Computed values

* monoclinic TiNbMoSi$_{6}$ (P2), +0.75% biaxial strain in the (001) plane: GGA-PBEsol N(E) within ~0.2 eV of E$_{F}$ 0.337 states/eV per atom, E$_{strain}$ 2.039 meV atom⁻¹, average of the two in-plane principal stresses (tension taken as positive) 3.362 GPa
* fluorite-type magnesium difluoride: GGA-PBE (remark: without LO-TO splitting) highest phonon wavenumber at q = 0 (without LO–TO splitting) 385 cm⁻¹ [measured: MgF2 (rutile, P42/mnm): highest zone-centre phonon = 511.2 cm⁻¹ (single crystal, 300 K, Raman spectroscopy)]
* monoclinic hafnium zirconate (P2$_{1}$/m): SevenNet-l3i5 (machine-learned potential) cell volume per atom 11.5 Å3/atom
* tetragonal ScBi$_{2}$S$_{4}$I (P4/mmm): GGA-PBEsol N(E) within ~0.2 eV of E$_{F}$ 0.156 states/eV per atom
* vacancy-ordered double perovskite cesium chlorostannate: MACE-MPA-0 (machine-learned potential) longitudinal sound velocity v$_{l}$ (polycrystalline) 2.318 km s⁻¹, transverse elastic wave velocity in the polycrystal 1.374 km s⁻¹, Debye temperature derived from elastic moduli 139.0 K
* hexagonal molybdenum sulfoselenide (P$\bar{6}$m2): LDA computed band gap 0.35 eV [measured: MoSeS (P3m1): optical gap = 1.78 eV (film, 1 layer, 0 K, photoluminescence of the neutral exciton)]
* defect chalcopyrite cadmium indium telluride, +0.8% uniaxial strain along [001]: GGA-PBEsol (remark: doubtful) static ε$_{r}$ 13.5
* monoclinic SnMoSe$_{4}$ (P2$_{1}$/m): PBE+D3(BJ) N(E) within ~0.4 eV of E$_{F}$ 0.356 states/eV per atom
* RbLuS2 (R-3m): GGA-PBE (remark: without LO-TO splitting) highest phonon wavenumber at q = 0 (without LO–TO splitting) 272 cm⁻¹
* Ga10P8SbAs (Pm): PBE+D3 directional harmonic mean hole mass ⟨1/m$_{h}$*⟩⁻¹ 0.189 m_e
* orthorhombic NbW$_{3}$Se$_{8}$ (Imm2), at 2 GPa: PBE+D3(BJ) cell volume per atom 19.4 Å3/atom
* ZrTiVN3 (P3m1), -0.8% uniaxial strain along [1-100]: PET-OMAD-S (machine-learned potential) E$_{strain}$ 0.538 meV atom⁻¹, uniaxial stress (+ tensile, − compressive) -2.186 GPa
* AlB2-type BaGa2 (P6/mmm): GGA-PBEsol transverse elastic wave velocity in the polycrystal 2.240 km s⁻¹, Debye temperature derived from elastic moduli 243.4 K
* MoTiBa2O6 (I4/mmm), in the Sr2TiMoO6 lattice: HSE computed band gap 0.00 eV
* tetragonal Fe$_{2}$PtPd (I4/mmm): GGA-PBE net magnetic moment μ 1.67 μB/atom
* MnCoPtNi (Imma), -3% biaxial strain in the (001) plane: GGA-PBEsol largest atomic spin magnetic moment 2.818 Bohr magnetons, E$_{strain}$ 33.49 meV atom⁻¹